Computed values

Q: What does HSE06 hybrid DFT give for NbTaNa2O6 in P4/m, tetragonal?
A: The theoretical band gap is 3.27 eV.

Q: What does DFT-LDA give for SrCa3(111) in Pm-3m, cubic (12.9 Å thin film)?
A: The theoretical band gap is 0.00 eV.

Task: estimate the HSE06 hybrid DFT result for a 2D sheet of molybdenum(IV) selenide (MoSe2).
Answer: theoretical band gap 2.22 eV

Task: estimate the HSE06 hybrid DFT result for the (010) surface of MgCdZn2O4 in Amm2 (3.9 Å film).
Answer: theoretical band gap 0.00 eV

Task: estimate the r2SCAN meta-GGA result for TaW2NbC3 in Cm.
Answer: theoretical band gap 0.00 eV

Task: estimate the HSE06@PBE result for a 2D sheet of GaInSe2 in C2/m, monoclinic (1 ML).
Answer: theoretical band gap 2.00 eV

Task: estimate the DFT-LDA result for SnMo2TaSe4S4 in P3m1, trigonal.
Answer: theoretical band gap 0.00 eV

Q: What does DFT (PBE) give for the (010) surface of mohite (dicopper tin trisulfide) (11.4 Å thin film)?
A: The theoretical band gap is 0.24 eV.

Task: estimate the B3LYP result for silver(I) selenate (Ag2SeO4) in Fddd, orthorhombic.
Answer: theoretical band gap 2.37 eV

Q: What does DFT (PBEsol) give for HfSnO4 in P21/c (remark: doubtful)?
A: The theoretical band gap is 2.59 eV.

Q: What does DFT (PBE) give for GaBSb2(11-20) in R3m, rhombohedral (4.0 Å thin film)?
A: The theoretical band gap is 0.89 eV.

Q: What does HSE06@PBE give for AlGaLi2O4 in C2/m, monoclinic?
A: The theoretical band gap is 6.23 eV.

Task: estimate the GLLB-SC result for the (11-20) surface of Ga3PAs2 in P3m1 (3.9 Å film).
Answer: theoretical band gap 2.81 eV

Task: estimate the DFT (PBEsol) result for Hf3CN2 in I4/mmm, tetragonal.
Answer: theoretical band gap 0.00 eV

Q: What does DFT (PBE) give for the (11-20) surface of Na2PdC2 in P-3m1 (6.7 Å film)?
A: The theoretical band gap is 0.51 eV.
In the lab, bulk Na2PdC2 (P-3m1) shows a smallest direct gap of 2.09 eV (powder, diffuse reflectance).

Task: estimate the DFT-LDA result for the (0001) surface of Mg in R-3m (13.0 Å film).
Answer: theoretical band gap 0.00 eV
In experiments on bulk Mg (phase not stated), the band gap is 0 eV (a metal, no gap).